Experiment gives K2S (Fm-3m) a formation enthalpy of -91 kcal/mol (298 K). RPBE gives antifluorite potassium sulfide a formation energy per atom of -1.0 eV atom⁻¹.

DFT (PBE) gives monoclinic K3GdF6 in P21/c a formation energy per atom of -3.3 eV atom⁻¹.

revPBE+D3 predicts that chalcopyrite silver aluminum sulfide in I-42d has a formation energy per atom of -0.7 eV atom⁻¹.

rev-vdW-DF2 predicts that K2FeGe3Se8 in P21 has a formation energy per atom of -0.5 eV atom⁻¹.

PBE0 gives B2 ScCu a formation energy per atom of -0.2 eV atom⁻¹.

As measured, V3Sn (Pm-3n) has a formation enthalpy of -66.9 kJ/mol (cubic, 298 K). r²SCAN+rVV10, corrected for spin-orbit coupling predicts that A15 V3Sn in Pm-3n has a formation energy per atom of -0.2 eV atom⁻¹.

PBE0 predicts that ThCr2Si2-type BaPd2As2 has a formation energy per atom of -0.9 eV atom⁻¹.

Measurements on ZrAl2 (P63/mmc) find a formation enthalpy of -162 kJ/mol (Knudsen effusion). PBE0 predicts that C14 ZrAl2 in P63/mmc has a formation energy per atom of -0.6 eV atom⁻¹.

Experiment gives BaCrO4 (Pnma) a formation enthalpy of -1446 kJ/mol. vdW-DF-cx gives hashemite (barium chromate) a formation energy per atom of -2.5 eV atom⁻¹.

DFT (PBE) predicts that tetragonal LaCoGe3 in I4mm has a formation energy per atom of -0.6 eV atom⁻¹.

As measured, SrTiO3 (Pm-3m) has a formation enthalpy of -1672.4 kJ/mol (298 K). BEEF-vdW gives cubic strontium titanate in Pm-3m a formation energy per atom of -3.2 eV atom⁻¹.

Measurements on SbF3 (Ama2) find a formation enthalpy of -915.5 kJ/mol (orthorhombic, 298 K). r²SCANh predicts that orthorhombic antimony trifluoride in Ama2 has a formation energy per atom of -2.5 eV atom⁻¹.

r²SCAN+rVV10, corrected for spin-orbit coupling gives B19 TiPt in Pmma a formation energy per atom of -1.0 eV atom⁻¹.

DFT (r2SCAN) gives B1 ytterbium telluride a formation energy per atom of -1.8 eV atom⁻¹.

Experimentally, LiNO3 (R-3c) has a formation enthalpy of -115.47 kcal/mol (298 K). rev-vdW-DF2 predicts that rhombohedral lithium nitrate in R-3c has a formation energy per atom of -1.1 eV atom⁻¹.

PBE+D3 gives Heusler Ni2NbGa in Fm-3m a formation energy per atom of -0.4 eV atom⁻¹.

Experimentally, Mn5Si3 (P63/mcm) has a formation enthalpy of -200.9 kJ/mol (298 K). r²SCANh predicts that hexagonal Mn5Si3 in P63/mcm has a formation energy per atom of -0.2 eV atom⁻¹.

Experimentally, BeI2 (phase not stated) has a formation enthalpy of -189 kJ/mol (298 K). optB88-vdW gives tetragonal beryllium iodide in I41/acd a formation energy per atom of -0.6 eV atom⁻¹.

DFT (r2SCAN) predicts that cubic Cd4As2Br3 in Pa-3 has a formation energy per atom of -0.6 eV atom⁻¹.

RPBE gives orthorhombic Sr2Si5N8 in Pmn21 a formation energy per atom of -1.0 eV atom⁻¹.

Experimentally, AuSe (C2/m) has a formation enthalpy of -1.9 kcal/mol, or -0.0412 eV/atom (α, 298 K). RPBE gives AuSe in C2/m (remark: it relaxed far from the starting structure) a formation energy per atom of -0.2 eV atom⁻¹.

BEEF-vdW, with its ensemble's spread gives tetragonal RhSn2 in I4/mcm a formation energy per atom of -0.4 eV atom⁻¹.

RPBE gives BaHo2CuO5 in Pnma a formation energy per atom of -2.5 eV atom⁻¹.

Measurements on SrPbO3 (Pnma) find a formation enthalpy of -949.4 kJ/mol (powder, 298.15 K, isoperibol solution calorimetry in 6M HCl). SCAN predicts that orthorhombic SrPbO3 in Pnma has a formation energy per atom of -1.9 eV atom⁻¹.